According to DFT (LDA), tungstenite (S$_{2}$W) [P6$_{3}$/mmc] (under uniaxial strain of -4.5% in the [1$\bar{1}$00] direction) has a calculated lowest direct bandgap of 2.103 eV. When unstrained S2W (P63/mmc) is measured, the smallest direct gap is 1.97 eV (spectroscopic ellipsometry).
At the r2SCAN0 level, tetragonal copper indium gallium telluride Cu$_{2}$InGaTe$_{4}$ [I$\bar{4}$] shows a calculated lowest direct bandgap of 2.349 eV. In experiments on Cu2InGaTe4 (alloy, I-42d), the band gap is 1.27 eV (film, optical absorption).
According to DD-r2SCANH, orthorhombic B$_{2}$NP [Pmc2$_{1}$] (ε$_{biax}$ = -2.4% in the (100) plane) has a calculated lowest direct bandgap of 1.533 eV.
At the rMGGAC level, Ga2Al2B3Sb7 [I-4m2] shows a calculated lowest direct bandgap of 0.499 eV.
According to GW (G0W0 from HSE06), orthorhombic thallium vanadium oxide Tl$_{3}$VO$_{4}$ [Imm2] (under uniaxial strain of +1.5% in the [100] direction) has a calculated lowest direct bandgap of 4.249 eV.
At the DFT (r2SCAN) level, monoclinic OsSSb [P2$_{1}$/c] shows a calculated lowest direct bandgap of 1.439 eV. Measurements on it find a band gap of 1.2 eV (thermal gap, from data above 700 K, resistivity vs temperature).
According to LAK, orthorhombic strontium tin selenide SrSn$_{4}$Se$_{5}$ [Immm] has a calculated lowest direct bandgap of 0.605 eV.
At the hybrid DFT (HSE06) level, rhombohedral chromium fluoride CrF$_{6}$ [R$\bar{3}$] (under an applied pressure of 4 GPa) shows a calculated lowest direct bandgap of 3.278 eV.
At the GAM level, orthorhombic cesium oxide CsO [Cmce] (under uniaxial strain of +1.5% in the [010] direction) shows a calculated lowest direct bandgap of 1.345 eV.
At the r2SCAN+rVV10 level, monoclinic Al$_{2}$As$_{3}$Ga$_{2}$Sb [C2] (ε$_{biax}$ = -1% in the (001) plane) shows a calculated lowest direct bandgap of 1.230 eV.
According to HISS, monoclinic Cu$_{2}$HgS$_{2}$Se$_{2}$Sn [C2] has a calculated lowest direct bandgap of 1.118 eV and a m$_{h}$* (harmonic average over directions) of 0.284 m_e.
According to HSEsol, monoclinic hafnium titanium selenide HfTiSe$_{4}$ [P2/m] (+2% (100) biaxial strain, out-of-plane dimension fixed) has a calculated lowest direct bandgap of 0.730 eV.
At the HISS level, Be2SSe [I-42d] (at 16 GPa) shows a calculated lowest direct bandgap of 3.807 eV.
At the DFT (r2SCAN) level, monoclinic sodium lithium zirconium oxide Na$_{2}$Li$_{2}$ZrO$_{4}$ [C2/m] shows a calculated lowest direct bandgap of 4.051 eV.
At the hybrid DFT (HSE06) level, orthorhombic scandium indium aluminum nitride Sc$_{2}$In$_{3}$AlN$_{6}$ [Cmmm] (at the lattice parameters of Sc$_{2}$Ga$_{3}$AlN$_{6}$) shows a calculated lowest direct bandgap of 3.827 eV.
According to hybrid DFT (HSE06), thortveitite-type O$_{7}$Sc$_{2}$Si$_{2}$ has a calculated lowest direct bandgap of 6.564 eV.
At the HSE12s+SOC level, CdPb4S2Se3 [Imm2] (on the lattice of CdHg4S2Se3) (remark: doubtful: the gap is so narrow that the bands may be crossed or inverted) shows a calculated lowest direct bandgap of 0.084 eV.
At the r2SCAN50+SOC level, HgZn4STe4 [R3m] (+1% uniaxial strain along [1-100], other dimensions held) shows a calculated lowest direct bandgap of 2.674 eV, a strain energy of 0.773 meV per atom and a uniaxial stress σ (positive in tension) of 0.885 GPa.
At the hybrid DFT (HSE06) level, Al4P3Sb [R3m] shows a calculated lowest direct bandgap of 1.372 eV.
At the hybrid DFT (HSE06) level, tetragonal titanium tin oxide TiSnO$_{4}$ [I$\bar{4}$m2] shows a calculated lowest direct bandgap of 4.299 eV.
At the GW (G0W0 from r2SCAN) level, rhombohedral AsRbTe$_{2}$ [R3m] shows a calculated lowest direct bandgap of 1.754 eV.
At the hybrid DFT (HSE06) level, rhombohedral lead tin oxide PbSnO$_{3}$ [R$\bar{3}$] (under an applied pressure of 9 GPa) shows a calculated lowest direct bandgap of 3.807 eV. Experiment gives PbSnO3 (Fd-3m) at ambient pressure a band gap of 2.8 eV (powder, UV-vis diffuse reflectance).
At the SCAN+rVV10 level, cubic Zr-Au-Ga compound ZrAuGa [F$\bar{4}$3m] shows a calculated lowest direct bandgap of 1.049 eV.
According to DFT (r2SCAN), monoclinic AsGa$_{4}$In$_{2}$P$_{3}$Sb$_{2}$ [C2] has a calculated lowest direct bandgap of 0.385 eV.
According to DFT-PBEsol, K3HCl2 [P-3m1] (-0.75% uniaxial strain along [11-20]) has a calculated lowest direct bandgap of 4.144 eV.
According to DD-RSH-CAM, HgZn3S2Se2 [Amm2] has a calculated lowest direct bandgap of 1.991 eV.
According to r2SCAN+D3(BJ)-ATM, monoclinic zirconium titanium sulfide ZrTiS$_{6}$ [Pm] ([010], [001] shear strain component = +1.8%) has a calculated lowest direct bandgap of 0.893 eV.
According to hybrid DFT (HSE06), rhombohedral Pb$_{7}$S$_{2}$Se$_{2}$Te$_{3}$ [R$\bar{3}$m] has a calculated lowest direct bandgap of 0.955 eV.
At the HSE12s level, triclinic BrCl$_{5}$GaGeNa [P1] shows a calculated lowest direct bandgap of 3.855 eV.
According to hybrid DFT (HSE06), trigonal Mg$_{2}$STe [P3m1] has a calculated lowest direct bandgap of 2.369 eV.
According to HISS+SOC, rhombohedral cadmium lead zinc selenide CdPb$_{2}$Zn$_{2}$Se$_{5}$ [R3m] has a calculated lowest direct bandgap of 1.846 eV.
At the RS-DDH level, rhombohedral Al$_{4}$AsIn$_{3}$P$_{6}$ [R3m] shows a calculated lowest direct bandgap of 2.189 eV.